Within PBE0@PBE, a 2D form of Bi4OSe5 is found to have a theoretical bandgap energy of 2.1 eV.
trigonal InGa3Se2S2 in P3m1, trigonal (under an applied pressure of 4 GPa) was studied in PBE+D3(BJ), where its V/N equals 22 Å³ per atom.
monoclinic In7AlP7As in Pm, monoclinic ((001) in-plane biaxial strain of +0.5%) was studied in r²SCAN, where its CBM effective mass equals 0.08 mₑ.
Within GGA-PBEsol, monoclinic Zr4S5Se3 in Cm, monoclinic is found to have a crystal density of 4.468 g/cm3, an average nearest-neighbor distance of 2.580 Å, an a-axis length of 12.65 Å, a unit-cell parameter b of 7.460 Å, a c of 7.308 Å and an angle β between the conventional lattice vectors a and c of 124.8 deg.
Within PBE+D3(BJ), a 2D form of LiO4Cl is found to have an E_vac − E_CBM of 2.1 eV.
Within PET-OMat-S (machine-learned potential), rhombohedral Al7PAs6 in R3m, rhombohedral (+1.2% [0001] uniaxial strain) is found to have a V/N of 23 Å³ per atom.
monoclinic Ce3ZrO8 in C2/c, monoclinic was studied in SevenNet-0+D3(BJ) (machine-learned potential), where its total-energy difference E − E_P4/mmm equals -7.55 meV per atom.
In experiments on unstrained FeF2 (P42/mnm), the highest zone-centre phonon is 496 cm⁻¹ (polarized Raman scattering at room temperature). Within SevenNet-0 (machine-learned potential), rutile FeF2 in P42/mnm (+1% uniaxial strain along [001]) (remark: without LO-TO splitting) is found to have a highest optical phonon frequency at Γ of 370 cm-1.
hexagonal BaAlSn in P-6m2, hexagonal (lattice fixed to that of BaAlGe) was studied in vdW-DF2, where its mean density of states in a window of roughly ±0.2 eV centred on EF equals 0.488 states/eV per atom and its average vF equals 4.970 10⁵ m/s.
hexagonal YAlO3 in P63/mmc, hexagonal ((11-20) in-plane biaxial strain of +3%) was studied in GGA-PBEsol, where its theoretical bandgap energy equals 3.3 eV.
orthorhombic SbTaO4 in Cmmm, orthorhombic was studied in SevenNet-l3i5 (machine-learned potential), where its lowest optical phonon frequency at Γ (imaginary shown as negative) equals -128.8 cm-1.
trigonal HgZn2SeTe2 in P3m1, trigonal ((10-10) in-plane biaxial strain of +3%) was studied in r²SCAN, where its theoretical direct band gap equals 0.243 eV.
Within r²SCAN+rVV10, Pb2ZnBr6 in I4/mmm is found to have a theoretical direct band gap of 2.350 eV.
orthorhombic Sc2InAlN4 in Pmmm, orthorhombic ((001) in-plane biaxial strain of -1.5%) was studied in GGA-PBEsol, where its V/N equals 11 Å³ per atom.
Within SevenNet-l3i5 (machine-learned potential), FeCoCdPb in P4mm (remark: without LO-TO splitting) is found to have a highest optical phonon frequency at Γ of 173 cm-1.
CsCl-type IrGa was studied in PW91 (remark: without LO-TO splitting), where its highest optical phonon frequency at Γ equals 169 cm-1.
monoclinic Ga4AlAs5 in Cm, monoclinic (-1% [010] uniaxial strain) was studied in GGA-PBE, where its CBM effective mass equals 0.03 mₑ.
Within HSE, a 2D form of Fe2AsI is found to have a theoretical bandgap energy of 0.0 eV.
trigonal InGa2Al3N6 in P3m1, trigonal ((10-10) in-plane biaxial strain of -0.8%) was studied in GGA-PBE, where its c equals 15.69 Å, its crystal density equals 4.944 g/cm3, its average nearest-neighbor distance equals 1.929 Å, its shortest Ga nearest-neighbour distance equals 1.966 Å, its maximum first-shell Ga–neighbour separation r_max equals 1.972 Å and its εzz (z normal to the (10-10) plane) equals 0.518 %.
In the lab, Nb (Im-3m) shows a volume of 18.56 Å³/atom (diffraction). Nb in Im-3m was studied in LDA, where its V/N equals 17 Å³ per atom.
Within GGA-PBEsol, Pb2Zn2S3Se in P3m1 is found to have a directional harmonic mean hole mass ⟨1/mh*⟩⁻¹ of 0.675 mₑ.
Within PET-OMAD-S (machine-learned potential), trigonal Cs3BiSbBr9 in P3m1, trigonal is found to have an elastic stiffness coefficient c44 of 6.28 GPa, a νH of 0.281, a longitudinal acoustic velocity (polycrystalline average) of 2.021 km s⁻¹, a transverse wave speed cT in a polycrystalline solid of 1.116 km s⁻¹ and an elastic-constant Debye temperature TD of 110.7 K.
orthorhombic WB4 in Immm, orthorhombic ((001) in-plane biaxial strain of -0.75%) was studied in GGA-PBEsol, where its theoretical bandgap energy equals 0.0 eV.
chalcopyrite CdSiAs2 ((001) in-plane biaxial strain of +4.5%) was studied in PET-OMat-S+D3(BJ) (machine-learned potential) (remark: without LO-TO splitting), where its highest optical phonon frequency at Γ equals 379 cm-1.
P2-NaCoO2 was studied in GGA-PBEsol, where its total-energy difference E − E_R-3m equals 11.15 meV per atom.
Within HSE, AlIn2GaO6 in P-6m2 is found to have a theoretical direct band gap of 3.553 eV.
tetragonal Y2AgO4 in I4/mmm, tetragonal was studied in LDA (remark: doubtful: it includes the strain energy of another functional's geometry), where its enthalpy of formation equals -3.0 eV per atom.
Experiment gives unstrained SrTiO3 (perovskite, Pm-3m) a band gap of 3.3 eV. cubic SrTiO3 (-1.5% [111] uniaxial strain) was studied in HSE, where its theoretical bandgap energy equals 3.3 eV.
In the lab, CsCuBr3 (C2221) shows a = 7.666, b = 12.776, c = 12.653 Å (diffraction, on the paper's own axes). orthorhombic CsCuBr3 in C2221, orthorhombic was studied in GGA-PBEsol, where its a-axis length equals 7.515 Å, its unit-cell parameter b equals 12.60 Å, its c equals 12.50 Å, its crystal density equals 4.898 g/cm3 and its average nearest-neighbor distance equals 2.643 Å.
rhombohedral MgZnSe2 in R-3m, rhombohedral was studied in GGA-PBE (remark: doubtful), where its static k value equals 48.
Within GGA-PBEsol, ReMn5Pt2 in Amm2 (remark: doubtful) is found to have a mean density of states in a window of roughly ±0.2 eV centred on EF of 0.543 states/eV per atom.
As measured, unstrained SiO2 (C2/c) has a volume of 11.38 Å³/atom (diffraction). coesite (SiO2) ((001) in-plane biaxial strain of -3%) was studied in non-SCC DFTB (tight binding), where its V/N equals 11 Å³ per atom.